Computed values

## hexagonal CsCuTe [P6̄m2]
TASK results
remark: doubtful
direction-averaged hole mass mh (harmonic mean): 0.315 m₀

## orthorhombic MgO₄Y₂ [Cmcm]
DFT (r2SCAN) results
lowest optical-branch frequency at the BZ center (negative for an imaginary mode): -116.9 cm^-1
⟨ε∞⟩: 3.842
mean long-wavelength refractive index: 1.960

## rhombohedral Cd₃Hg₄Se₂Te₅ [R3m]
BEEF-vdW results
remark: without LO-TO splitting
maximum zone-center phonon frequency (no LO-TO splitting): 165 cm^-1

## monoclinic Ga₂STe₂ [Cc]
TASK results
me*: 0.40 m₀

## CdZn6Se7 [R3m]
hybrid DFT (HSE06) results
calculated lowest direct band-gap energy E_dir: 1.954 eV

## tetragonal Mo₃Ru [P4/mmm]
DFT (r2SCAN) results
calculated density: 10.63 g/cm3
mean NN distance: 2.690 Å
unit-cell parameter a: 3.122 Å
c: 6.237 Å
average distance from the Mo site to its first coordination shell: 2.837 Å

## θ-Al₂O₃ [C2/m]
DFT-PBEsol results
volume per atom: 9.4 Å^3/atom
experiment: volume = 9.37 Å³/atom (diffraction)

## tetragonal CaSnTe₂ [P4/mmm]
DFT-PBEsol results
single-crystal elastic constant C33: 115.5 GPa
single-crystal elastic constant C44: 12.67 GPa
Poisson's ratio (Voigt–Reuss–Hill average): 0.265
longitudinal sound velocity vl (polycrystalline): 3.752 km/s
transverse sound velocity vt of the polycrystalline aggregate: 2.120 km/s
θD from the mean sound velocity: 222.7 K

## trigonal As₄Ca₃Cu₂Mg₂ [P3̄m1], in the Sr₃Mg₂Cu₂As₄ lattice
hybrid DFT (HSE06) results
calculated energy band gap: 0.87 eV

## rhombohedral Pd [R3̄m]
DFT-PBEsol results
resistivity–mean free path product in the basal plane: 3.896 10⁻¹⁶ Ω m²
ρλ along the c-axis: 7.440 10⁻¹⁶ Ω m²
energy relative to fcc: 19.35 meV/atom

## orthorhombic Mn₂SiW [Ama2]
DFT (r2SCAN) results
remark: doubtful: a missing or small moment may come from starting with too little spin, or none
ΔE_mix vs. Pm3̄n Mn₃Si and Pm3̄n W₃Si: 103.7 meV/atom

## triclinic Br₃CdCl₂IIrRb [P1]
hybrid DFT (HSE06) results
calculated energy band gap: 3.19 eV

## rhombohedral Br₆LaRb₃ [R3̄]
DFT-PBEsol results
remark: doubtful
direction-averaged hole mass mh (harmonic mean): 4.787 m₀

## MgHfO3 [R3c]
N12 results
volume per atom: 11.0 Å^3/atom

## orthorhombic NiPd₄ [Fmmm]
hybrid DFT (HSE06) results
net magnetization: 0.48 μB/atom

## monoclinic BrCl₅Rb₂Te [Cm]
DFT-PBEsol results
ΔEf: -1.32 eV atom⁻¹

## monoclinic Se₃Te₅W₄ [Cm]
r2SCAN+rVV10+SOC results
calculated energy band gap: 0.85 eV

## rhombohedral CaFNSr [R3m]
DFT-PBEsol results
ΔEf: -1.94 eV atom⁻¹

## monoclinic Al₃InS₆ [Cm], under biaxial strain of +2% in the (001) plane
MACE-MPA-0 (machine-learned potential) results
strain energy Es: 4.452 meV/atom
average of the two in-plane principal stresses (tension taken as positive): 1.320 GPa

## tetragonal GaPt₂SrZn [I4̄m2]
optPBE-vdW results
D(E) averaged from about 0.2 eV below to about 0.2 eV above EF: 0.437 states/eV per atom

## tetragonal AgC₂Na [P4/mmm]
MACE-MPA-0 (machine-learned potential) results
lowest optical-branch frequency at the BZ center (negative for an imaginary mode): 123.3 cm^-1

## monoclinic AlGa₂O₆Pd₃ [C2/m]
DFT-PBEsol results
volume per atom: 10.9 Å^3/atom

## L12 CoPt₃
r2SCAN+rVV10 results
D(E) averaged from about 0.4 eV below to about 0.4 eV above EF: 0.781 states/eV per atom
degree of spin polarisation around EF: -19.40 %
highest spin magnetic moment among all atomic sites: 2.257 Bohr magnetons
experiment: ordered moment = 1.64 μB (Cu3Au type, for Co, atomically ordered)

## monoclinic InLaSe₂ [P2₁/m]
DFT-PBEsol results
direction-averaged hole mass mh (harmonic mean): 1.153 m₀
G_VRH: 33.06 GPa
isotropic Young's modulus in the Voigt–Reuss–Hill (VRH) scheme: 83.61 GPa
Poisson's ratio (Voigt–Reuss–Hill average): 0.264
longitudinal sound velocity vl (polycrystalline): 3.949 km/s

## tetragonal AsCu₂ [P4/nmm]
hybrid DFT (HSE06) results
lowest optical-branch frequency at the BZ center (negative for an imaginary mode): 60.18 cm^-1

## cubic AuPdSn [F4̄3m]
DFT-PBEsol results
volume per atom: 20.4 Å^3/atom

## HfAlC2 [P4/mmm], +2.4% uniaxial strain along [001], other dimensions held
HISS results
D(E) averaged from about 0.2 eV below to about 0.2 eV above EF: 0.500 states/eV per atom
average Fermi velocity: 4.862 10⁵ m/s
strain energy Es: 7.687 meV/atom
applied uniaxial stress (σ > 0 for tension): 8.187 GPa

## tetragonal Fe₂NbSb₂V [P4̄m2]
PBEsol+U results
volume per atom: 16.2 Å^3/atom

## Li9NTe3 [Pm-3m]
DFT-PBEsol results
remark: without LO-TO splitting
maximum zone-center phonon frequency (no LO-TO splitting): 500 cm^-1

## monoclinic Ga₂HgSe₂Te₂ [C2]
hybrid DFT (HSE06) results
unit-cell parameter a: 8.375 Å
b-axis lattice constant: 11.32 Å
c: 5.991 Å
calculated density: 6.043 g/cm3
mean NN distance: 2.533 Å
∠(a, c) of the conventional cell: 133.2 °

## rhombohedral Al₂PSb [R3m]
GW (G₀W₀@r2SCAN) results
calculated lowest direct band-gap energy E_dir: 1.360 eV

## tetragonal AlPtSi [P4/nmm]
SevenNet-0 (machine-learned potential) results
volume per atom: 16.7 Å^3/atom